DFT results

## trigonal ZnSiN₂ (zinc silicon nitride) (space group P3m1, no. 156), biaxially strained by +1.2% in the (0001) plane
PBE+D3 results
calculated energy band gap: 0.59 eV

## trigonal In₆P₅N (space group P31m, no. 157)
r2SCAN+rVV10 results
calculated energy band gap: 0.32 eV

## cubic InF₃ (indium trifluoride) (space group Pm3̄m, no. 221), lattice parameters set to ScF₃ values
PBE0 results
calculated energy band gap: 7.38 eV
measured: unstrained InF3 (R-3c): band gap 8.2 eV

## TiPtSi (space group F-43m), -2.4% biaxial strain in the (001) plane, other dimensions held
PBE0 results
calculated energy band gap: 2.33 eV

## rhombohedral In₂PAs (space group R3m, no. 160), biaxially strained by +1.2% in the (112̄0) plane
DFT (PBE) results
calculated energy band gap: 0.00 eV

## cubic TiZrBa₂O₆ (space group Fm3̄m, no. 225), pressurized to 5 GPa
hybrid DFT (HSE06) results
calculated energy band gap: 3.80 eV
measured: TiZrBa2O6 (alloy, Pm-3m) at ambient pressure: band gap 3.3 eV (diffuse reflectance)

## orthorhombic WSr₂O₅ (space group Pnma, no. 62), biaxially strained by +3% in the (001) plane
PBE0@PBE results
calculated energy band gap: 5.34 eV
measured: unstrained WSr2O5 (Pna21): band gap 4.0 eV (powder, UV-vis diffuse reflectance)

## monoclinic Al₃InN₄ (space group Cm, no. 8), -0.5% uniaxial deformation along [001]
DFT (PBEsol) results
calculated energy band gap: 2.23 eV

## MgCdZn8O10 (space group P3m1), +1% uniaxial strain along [1-100]
DFT (PBEsol) results
calculated energy band gap: 0.24 eV

## hexagonal GaBNAs (space group P6̄m2, no. 187)
r2SCAN+D3(BJ) results
calculated energy band gap: 0.89 eV

## rhombohedral Zn₃TeO₆ (trizinc tellurate) (space group R3, no. 146), lattice parameters set to Ni₃TeO₆ values
HSEsol results
calculated energy band gap: 3.35 eV

## monoclinic Mg₄Pb₄S₇Se (space group Cm, no. 8)
HSE06@PBE results
calculated energy band gap: 1.87 eV